First-principles data

r²SCAN gives an isolated sheet of BiSbTe<sub>3</sub> (remark: doubtful) a calculated lowest direct bandgap of 1.377 eV.
PBE0@PBE gives Cs<sub>6</sub>OCl<sub>4</sub> (#167) a calculated lowest direct bandgap of 4.462 eV.
r²SCAN gives Ti<sub>2</sub>SrPbO<sub>6</sub> (#225) a calculated lowest direct bandgap of 2.315 eV.
PBE0@PBE gives an isolated sheet of InS (indium monosulfide) a calculated lowest direct bandgap of 3.186 eV.
HSE06@PBE gives NaLaO<sub>2</sub> (sodium lanthanum oxide) (#166) a calculated lowest direct bandgap of 5.934 eV.
When unstrained CrSi2 (P6222) is measured, the smallest direct gap is 0.67 eV (optical absorption). HSE gives hexagonal chromium disilicide ((0001) in-plane biaxial strain of -1.5%) a calculated lowest direct bandgap of 1.666 eV.
In the lab, MoWS2Se2 (alloy, P63/mmc) shows an optical gap of 1.74 eV (nanostructure, UV-Vis absorbance). optB86b-vdW predicts that MoWS<sub>2</sub>Se<sub>2</sub> (#156) ((0001) in-plane biaxial strain of -4.5%) has a calculated lowest direct bandgap of 1.510 eV.
r²SCAN predicts that OsSb<sub>2</sub> (osmium diantimonide) (#58) has a calculated lowest direct bandgap of 0.948 eV.
revTPSS gives Cd4STe3 (Pm) (on the lattice of Sn4STe3) a calculated lowest direct bandgap of 0.241 eV.
GGA-PBEsol gives AlBiO<sub>3</sub> (#146) a calculated lowest direct bandgap of 2.727 eV.
B3LYP predicts that TiHfPb<sub>2</sub>O<sub>6</sub> (#99) has a calculated lowest direct bandgap of 4.489 eV.
GGA-PBEsol gives CuK<sub>2</sub>SbCl<sub>6</sub> (#225) a calculated lowest direct bandgap of 1.718 eV.
HSE06@PBE predicts that BaPI (#9) ((100) in-plane biaxial strain of -2.4%) has a calculated lowest direct bandgap of 0.723 eV.
HSE06@PBE predicts that Al<sub>2</sub>YInN<sub>4</sub> (#111) has a calculated lowest direct bandgap of 2.963 eV.
When SrTiO3 (Pm-3m) is measured, the smallest direct gap is 3.74 eV (photoelectrolysis quantum efficiency). rSCAN predicts that cubic STO (#221) has a calculated lowest direct bandgap of 2.583 eV.
HSE06@PBE gives AlGa<sub>2</sub>PAs<sub>2</sub> (#44) a calculated lowest direct bandgap of 1.734 eV.
HSE06@PBE gives ordered In<sub>0.5</sub>Ga<sub>0.5</sub>S (#187) (with the lattice vectors of InGaSe<sub>2</sub>) a calculated lowest direct bandgap of 1.203 eV.
GGA-PBEsol predicts that Al<sub>2</sub>Cu<sub>2</sub>S<sub>3</sub>Se (#5) has a calculated lowest direct bandgap of 1.472 eV.
GLLB-SC gives Al<sub>2</sub>GaBN<sub>4</sub> (#156) a calculated lowest direct bandgap of 5.301 eV.
HSE gives PbTi2SnO6 (P4/mmm) a calculated lowest direct bandgap of 2.295 eV.
HSE06@PBE predicts that PtKRbI<sub>6</sub> (#216) (+1.5% uniaxial deformation along [111], cell otherwise fixed) has a calculated lowest direct bandgap of 1.024 eV.
When In0.5Al0.5P (zincblende random alloy, F-43m) is measured, the smallest direct gap is 2.6 eV (film, low-temperature optical absorption). GW (G₀W₀@PBE) predicts that ordered In<sub>0.5</sub>Al<sub>0.5</sub>P (#115) has a calculated lowest direct bandgap of 2.476 eV.
PBEsol+D3 predicts that Cd<sub>2</sub>CaAs<sub>2</sub> (#164) ((0001) in-plane biaxial strain of -1.5%) has a calculated lowest direct bandgap of 0.437 eV.
RPBE predicts that TiGeO<sub>4</sub> (#113) (ε<sub>biax</sub> = -2.25% in the (001) plane, all other strains zero) has a calculated lowest direct bandgap of 1.654 eV.